Calculated properties

* intermetallic NaBi, (110)-cut slab, around 12 Å thick, {100} surface in the parent cubic setting, substitutional Li on the outermost Na sites: r2SCAN meta-GGA calculated band gap 0.00 eV
* Pt4TeSSe6 in Pm: DFT-LDA density of states within about 0.4 eV of the Fermi level 0.279 states/eV per atom, energy of mixing from Pt2SSe3 and Pt2TeSe3 in the P2/m structure 5.452 meV/atom
* rutile TiO2 in P42/mnm, (001) surface, 8.8 Å film: r2SCAN meta-GGA surface energy 1.34 J/m2 [expt.: TiO2 (rutile, P42/mnm): mean surface energy 2.2 J/m² (surface enthalpy)]
* NbWS2Se2 in P3m1, V_W× defect, 24-atom cell, chemical potentials of the pure elements: PBE+D3(BJ) formation energy 5.20 eV
* MoSSe, Cl_Se defect in a sheet, Cl doping level: 8.33%: DFT-LDA (remark: doubtful) work function 4.07 eV
* InGaPAs in P3m1, (11-20) surface, 4.1 Å film: GGA-PBE (remark: doubtful: it includes the strain energy of another functional's geometry) surface energy 0.42 J/m2
* yttrium scandium indium nitride YScInN3 in P3m1, Pb_In defect, 1-in-4 replacement: mBJ net spin moment of the cell 0.959 μB, largest spin moment on one atom 0.213 μB
* GeCrTe3, Al_Cr defect in a sheet, 1-in-6 replacement: rSCAN ionization potential 5.22 eV
* strontium mercury silicide SrHg2Si2 in Imm2, ε_biaxial = -1.2%, strain plane (001) in the ordered-cell basis: r2SCAN meta-GGA density of states within about 0.4 eV of the Fermi level 0.282 states/eV per atom
* L12 TiPt3 in Pm-3m: DFT-LDA mean Fermi velocity 2.747 10⁵ m/s
* SnGeSiN4 in Cc: PET-OMAD-S (machine-learned potential) elastic Debye temperature 530.2 K
* PbGeSi4N8 in Pm: PET-MAD-S 1.6 (machine-learned potential) bulk modulus 182 GPa
* barium strontium tin oxide BaSr2Sn3O9 in P-3m1: GGA-PBE (remark: doubtful) mean electronic relative permittivity 4.653, long-wavelength refractive index (mean over directions) 2.157
* potassium indium telluride KInTe2 in I4/mcm, Pb_In defect, 1-in-8 replacement: GGA-PBEsol calculated widest gap near the Fermi level 0.563 eV, calculated gap between filled and empty levels 0.000 eV
* tantalum germanide TaGe2 in P6_222, (0001) surface, 9.0 Å thin film: PET-MAD-S 1.6 (machine-learned potential) surface energy 1.68 J/m2
* intermetallic TiTaAl4 in Amm2: GGA-PBEsol (remark: doubtful: it includes the strain energy of another functional's geometry) formation energy -0.34 eV/atom
* wurtzite MgTe in P6_3mc: HSEsol calculated widest gap near the Fermi level 3.078 eV, calculated gap between filled and empty levels 3.078 eV [expt.: band gap 3.49 eV (β, wurtzite, direct)]
* α-cristobalite SiO2 in P41212, neutral Cu interstitial, 24-atom cell, O-rich: PBEsol+D3(BJ) (remark: doubtful: it includes the strain energy of another functional's geometry) formation energy 4.25 eV
* Ti4CN3 in C2/m, (010) surface, 4.5 Å thin film: r2SCAN meta-GGA (remark: doubtful: it includes the strain energy of another functional's geometry) surface energy 3.35 J/m2
* zincblende Sn0.5Ge0.5: GFN1-xTB (tight binding) longitudinal speed of sound in a polycrystal 4.118 km/s, transverse speed of sound in a polycrystal 2.007 km/s, elastic Debye temperature 220.4 K
* ruthenium nickel germanide RuNiGe2 in P2_1, (100) surface, 4.8 Å thin film: GGA-PBE work function 4.46 eV
* ordered Si0.5Ge0.375Sn0.125 in P3m1: GGA-PBEsol volume 22.5 Å³/atom
* CaCdS2O8 in Amm2, (010) surface, 3.5 Å thin film: GGA-PBEsol mean distance to the nearest neighbour 1.627 Å, distance between the film's outermost nuclei 2.396 Å, shortest distance between two atoms 1.472 Å
* platinum nickel telluride PtNiTe2 in P-3m1, (10-10) surface, 14.5 Å thin film: MACE-MPA-0 (machine-learned potential) surface energy 0.30 J/m2
* ordered Ba0.5Ca1.5ZnN2 in Amm2, C_N defect (site 2 of 4), 1-in-12 replacement: GGA-PBE lattice constant a 5.310 Å, lattice constant b 5.390 Å, lattice constant c 12.77 Å, mean distance from the doped site to its nearest neighbour 1.875 Å, change in volume per atom 0.314 %
* face-centered cubic Ru, (001) surface, 3.8 Å thin film: PET-OMat-S (machine-learned potential) surface energy 2.85 J/m2
* ordered Hf0.75Ti0.25O2 in Immm: GGA-PBEsol density 8.313 g/cm³, mean distance to the nearest neighbour 2.008 Å, lattice constant a 6.276 Å, lattice constant b 6.727 Å, lattice constant c 6.730 Å, mean distance from Ti to its 6 nearest neighbours 1.983 Å
* strontium magnesium selenide SrMg3Se4 in Pm-3m: GGA-PBEsol density 4.265 g/cm³, mean distance to the nearest neighbour 2.852 Å, lattice constant a 5.703 Å, mean distance from Mg to its 6 nearest neighbours 2.852 Å, mean distance from Sr to its 6 nearest neighbours 2.852 Å
* SnGeSi in Imm2, (100) surface, 6.2-Å-thick slab passivated with hydrogen: GGA-PBEsol surface energy relative to the bulk and H2 molecules 0.244 J/m²
* orthorhombic GeS in Pnma, nanosheet, 3-layer slab: HSE06@PBE electron affinity 3.24 eV [expt.: GeS (Pnma): electron affinity 4.11 eV (photoemission ionisation energy minus band gap)]
* Rb2TeSe4 in C2/m: SevenNet-0 (machine-learned potential) formation energy -0.64 eV/atom
* ordered Ge0.5Si0.5O2 in Cmmm, (010) surface, 9.2 Å thin film: HSE06@PBE ionization potential 8.87 eV